Calculated properties

HSE06@PBE run on monoclinic SnGeSi2O8 (Pm, #6) finished: computed minimum direct band gap = 4.203 eV
HSE06 hybrid DFT run on tetragonal rutile SnO2 finished: computed minimum direct band gap = 2.655 eV; vs lab value: band gap 3.5 eV (approximate)
B3LYP run on monoclinic HfTiO4 (C2, #5), -1% biaxial strain in the (001) plane finished: computed minimum direct band gap = 4.497 eV
DFT-LDA run on MnPSe3 (R-3), at 4 GPa finished: computed minimum direct band gap = 0.608 eV; vs lab value: MnPSe3 (R-3) at ambient pressure: optical gap 2.27 eV (at an unstated temperature, by optical absorption)
DFT-LDA run on monoclinic In3GaN4 (Pm, #6), +3.6% shear strain between [010] and [100] (remark: doubtful: the gap is so narrow that the bands may be crossed or inverted) finished: computed minimum direct band gap = 0.048 eV
PBE0@PBE run on rhombohedral Zn2SSe (R3m, #160) finished: computed minimum direct band gap = 3.314 eV
PBE+D3 run on rhombohedral Cu2O (R-3m, #166), -1.2% uniaxial strain along [1-100] finished: computed minimum direct band gap = 1.100 eV; vs lab value: unstrained Cu2O (cuprite, Pn-3m): band gap 2.2 eV
WC run on tetragonal InGaAl2N4 (P-42m, #111) finished: computed minimum direct band gap = 1.881 eV